According to CHGNet 0.3.0+D3(BJ) (machine-learned potential), In4Ag2LiNaS8 [C2] (under biaxial strain of +4.5% in the (001) plane) has a volume per atom of 24 Å3/atom.
At the rev-vdW-DF2 level, Mo3WS4Se4 [P3m1] (+3.6% [11-20]/[1-100] shear strain) shows a calculated energy gap of 0.2 eV.
According to PET-OMat-S (machine-learned potential), Nb2TaAsO10 [Pm] has a volume per atom of 17 Å3/atom.
At the r2SCAN level, Co2SnPO7 [Cm] shows a largest local magnetic moment (spin contribution) of 2.910 μ_B.
At the HSE06@PBE level, MgZnO2 [Pmmn] (+1% biaxial strain in the (010) plane) shows a calculated smallest valence-to-conduction band gap at the same k-point of 4.686 eV. In the lab, MgZnO2 (alloy, P63mc) shows a band gap of 4.5 eV (film).
At the PBEsol level, Cr2WB3 [Amm2] shows an average DOS within approximately ±0.4 eV of the Fermi level of 0.633 states/eV per atom.
According to LDA, NaPF4 [R-3m] has a K0 of 78 GPa.
At the PET-OMat-S (machine-learned potential) level, TiW2Ta2 [Cm] (-3.6% uniaxial strain along [001]) shows a volume per atom of 17 Å3/atom.
At the PBE level, Ni3PdGe2Si2 [Pm] ([100] axis strained uniaxially by -1%) shows a calculated energy gap of 0.0 eV.
According to MACE-MPA-0 (machine-learned potential), ordered Mg0.5Hg0.5Se [P3m1] has a K0 of 42 GPa.
According to rVV10, ordered W0.25Mo0.75Te2 [Imm2] (under biaxial strain of -2.4% in the (010) plane) (remark: doubtful) has a strain energy of 13.76 meV atom⁻¹.
According to PBEsol, Ga4In4As7Sb [Amm2] has a unit-cell parameter a of 4.196 angstrom, a b-axis lattice constant of 8.375 angstrom, a c-axis lattice parameter of 23.78 angstrom, a calculated density of 5.501 g/cc, a mean distance to the closest neighbouring atom of 2.528 angstrom and a minimum distance from Ga to its nearest neighbors of 2.483 angstrom.